We ran vdW-DF-cx on an Ag-on-Cu substitution (Ag_{Cu}) in tetragonal Cu₂ClBr (P4₂cm, No. 101) (1 out of 16) and found that its calculated largest energy gap near the Fermi level is 1.940 eV and its calculated ε(lowest unoccupied) − ε(highest occupied) is 1.940 eV. We ran LDA on a neutral Ge antisite on the Sn site (Ge_{Sn}) in orthorhombic Sn₂GeSi₅ (Cmm2, No. 35) (cell size N_atoms = 32) and found that its calculated largest energy gap near the Fermi level is 0.222 eV and its calculated ε(lowest unoccupied) − ε(highest occupied) is 0.222 eV. We ran PBEsol on a neutral As-on-P antisite in GaAl2P2As (Imm2) (30-atom cell) and found that its calculated largest energy gap near the Fermi level is 1.309 eV and its calculated ε(lowest unoccupied) − ε(highest occupied) is 1.309 eV. When monoclinic B₄N₃P (Cm, No. 8) is calculated with PBEsol, the calculated largest energy gap near the Fermi level is 0.732 eV and the calculated ε(lowest unoccupied) − ε(highest occupied) is 0.732 eV. When monoclinic In₂Al₂P₃Bi (Pm, No. 6) is calculated with HSE06@PBE, the calculated largest energy gap near the Fermi level is 0.774 eV and the calculated ε(lowest unoccupied) − ε(highest occupied) is 0.774 eV. We ran PBE+D3(BJ) on Bi substituting for Zr in ZrPtS4 (P3m1) (1 in 4) and found that its calculated largest energy gap near the Fermi level is 0.695 eV and its calculated ε(lowest unoccupied) − ε(highest occupied) is 0.000 eV. In experiments on HfTiO4 (orthorhombic, Pbcn), the optical gap is 3.42 eV (nanostructure, nanocrystalline sputtered film, allowed indirect transition, optical transmission). When a vanadium-on-Ti substitution in tetragonal hafnium titanate (I4̄m2, No. 119) (1 out of 5) is calculated with HSE06 (remark: doubtful), the calculated largest energy gap near the Fermi level is 2.728 eV. When an atomically thin sheet of Sn₂GeS₂Se₄ is calculated with HSE06, the calculated largest energy gap near the Fermi level is 1.108 eV and the calculated ε(lowest unoccupied) − ε(highest occupied) is 1.108 eV. When undoped MoTe2 (P63/mmc) is measured, the band gap is 1.0 eV (single crystal, resistivity versus temperature). We ran LDA on W substituting for Mo in 2H-MoTe2 (P63/mmc) (under +1% of biaxial strain in the (0001) plane, 1 in 8) and found that its calculated largest energy gap near the Fermi level is 0.614 eV and its calculated ε(lowest unoccupied) − ε(highest occupied) is 0.614 eV. We ran HSE06@PBE on a neutral N-on-Ge antisite in Ge3Si3N8 (P-6) (28-atom cell) and found that its calculated largest energy gap near the Fermi level is 1.476 eV, its calculated ε(lowest unoccupied) − ε(highest occupied) is 1.476 eV, its cell spin magnetic moment is 1 μB and its largest atomic spin magnetic moment is 0.211 μB. We ran r2SCAN on Cl substituting for O (next to 1 Ge) in Sn2GeSiO8 (I-4) (6.25% Cl) and found that its calculated largest energy gap near the Fermi level is 1.344 eV and its calculated ε(lowest unoccupied) − ε(highest occupied) is 0.000 eV. Experimentally, undoped Sc2O3 (bixbyite, Ia-3) has a band gap of 6.3 eV. We ran HSEsol on a neutral O vacancy (V_{O}) in cubic scandium sesquioxide (cell size N_atoms = 40) and found that its calculated largest energy gap near the Fermi level is 3.715 eV and its calculated ε(lowest unoccupied) − ε(highest occupied) is 1.792 eV. When an In-on-Ga substitution (In_{Ga}) (next to 1 Ga and 3 Se) in hexagonal Ga₂SeS (P6̄m2, No. 187) (1 out of 16) is calculated with HSE03, the calculated largest energy gap near the Fermi level is 1.718 eV and the calculated ε(lowest unoccupied) − ε(highest occupied) is 1.718 eV. We ran PBE0@PBE on an As-on-P substitution (As_{P}) (site 1 of 4) in rhombohedral InGa₃P₄ (R3m, No. 160) (1 out of 16) and found that its calculated largest energy gap near the Fermi level is 2.395 eV and its calculated ε(lowest unoccupied) − ε(highest occupied) is 2.395 eV. In the lab, undoped GeS (orthorhombic, Pnma) shows a band gap of 1.65 eV (direct). When the neutral Cu interstitial (Cuᵢ) in rhombohedral germanium(II) sulfide (R3m, No. 160) (cell size N_atoms = 32) is calculated with PBEsol (remark: doubtful: the k-points may have missed a band edge, or a crossing of bands), the calculated largest energy gap near the Fermi level is 0.365 eV. We ran PBE on a neutral Se vacancy (V_{Se}) in trigonal Hf₂S₃Se (P3m1, No. 156) (cell size N_atoms = 24) and found that its calculated largest energy gap near the Fermi level is 0.967 eV and its calculated ε(lowest unoccupied) − ε(highest occupied) is 0.018 eV. When ScInN2 (Amm2) is calculated with HSEsol, the calculated largest energy gap near the Fermi level is 1.864 eV and the calculated ε(lowest unoccupied) − ε(highest occupied) is 1.864 eV. When Mg0.25Zn0.75O (alloy, wurtzite, P63mc) is measured, the band gap is 3.8 eV (film, 300 K, optical absorption). We ran PBEsol on trigonal MgZn₃O₄ (P3m1, No. 156) and found that its calculated largest energy gap near the Fermi level is 0.972 eV and its calculated ε(lowest unoccupied) − ε(highest occupied) is 0.972 eV. When a Se-on-Br substitution (Se_{Br}) in hexagonal RbPb₂PBr₂ (P6̄m2, No. 187) (with 12.5% selenium) is calculated with r2SCAN (remark: doubtful: the moment doesn't fit the electron count, so bands are partly filled on this k-mesh), the calculated largest energy gap near the Fermi level is 0.541 eV and the calculated ε(lowest unoccupied) − ε(highest occupied) is 0.000 eV. We ran PBEsol on a Bi-on-Ge substitution (Bi_{Ge}) (site 1 of 5) in monoclinic Ge₅SiN₈ (Pm, No. 6) (1 out of 10) and found that its calculated largest energy gap near the Fermi level is 0.727 eV and its calculated ε(lowest unoccupied) − ε(highest occupied) is 0.000 eV. When hexagonal HfSiC₂ (P6₃mc, No. 186) (ε_biaxial = +0.8%, strain plane (0001) in the ordered-cell basis) is calculated with WC, the calculated largest energy gap near the Fermi level is 1.102 eV and the calculated ε(lowest unoccupied) − ε(highest occupied) is 1.102 eV. We ran PBE0 on a neutral N vacancy (V_{N}) (next to 3 Ga and 1 Sc) in trigonal ScGaAl₂N₄ (P3m1, No. 156) (cell size N_atoms = 32) and found that its calculated largest energy gap near the Fermi level is 1.229 eV and its calculated ε(lowest unoccupied) − ε(highest occupied) is 0.000 eV. We ran LDA on trigonal Sc₅InN₆ (P3̄m1, No. 164) and found that its calculated largest energy gap near the Fermi level is 0.263 eV and its calculated ε(lowest unoccupied) − ε(highest occupied) is 0.263 eV. When SiO2 (P3221) is measured, the optical gap is 8.5 eV (the onset of absorption, not the exciton's peak, at 80 K, by optical absorption, on a single crystal). When a N-on-O substitution (N_{O}) in beta-cristobalite silicon(IV) oxide (I4̄2d, No. 122) (1 out of 16) is calculated with HSEsol, the calculated largest energy gap near the Fermi level is 3.573 eV, the calculated ε(lowest unoccupied) − ε(highest occupied) is 2.833 eV, the cell spin magnetic moment is 1 μB and the largest atomic spin magnetic moment is 0.550 μB.